SSeSn in P63mc, #186, (0001)-plane biaxial strain: -0.75%; DFT-LDA; calculated direct band gap: 0.736 eV
GaO3Sc in R3c, #161, -3% uniaxial deformation along [0001], cell otherwise fixed; GGA-PBEsol; ⟨dNN⟩: 1.948 Å; shortest Ga–X distance (X in the first shell): 1.923 Å; longest Ga bond length in the first coordination shell: 2.070 Å
KNbO2S in P4mm; GGA-PBE; lattice parameter along the a axis: 3.849 Å; c-axis length: 6.407 Å; theoretical density: 3.431 g/cm^3; ⟨dNN⟩: 2.207 Å; shortest K–X distance (X in the first shell): 2.826 Å; longest K bond length in the first coordination shell: 3.153 Å
yttrium tantalate (YTaO4) in P-4m2, #115; GGA-PBE; formation energy per atom: -3.03 eV/atom; vs lab value: YTaO4 (M' monoclinic, P2/c): formation enthalpy -2067 kJ/mol, or -3.571 eV/atom (powder, 298 K, oxide melt solution calorimetry with literature oxide enthalpies)
AuGaSe2 in P3m1, at 1 GPa; GGA-PBE; DOS near EF (about ±0.2 eV): 0.282 states/eV per atom
SeTe3Zn4 in R3m, #160; GGA-PBEsol; directional harmonic mean hole mass ⟨1/mh*⟩⁻¹: 0.185 m0
NbO8Ru2Ti in Cmmm, #65; r²SCAN; average volume per atom: 10.9 A^3/atom
Cs3F9Fe2Zn in P63/mmc, #194; PBE+U; highest spin magnetic moment among all atomic sites: 3.780 Bohr magnetons
C3Lu2Mn17 in R-3m, #166; GGA-PBE; formation energy per atom: -0.11 eV/atom
BC2Li2 in I4/mmm, #139; SevenNet-l3i5 (machine-learned potential); formation energy per atom: 0.62 eV/atom
AlBi2FeO6 in R3, #146, ε_[0001] = +2%, uniaxial; PW91; highest spin magnetic moment among all atomic sites: 3.883 Bohr magnetons
Al3AsPSb in P3m1, #156; GGA-PBEsol; calculated E_gap: 0.41 eV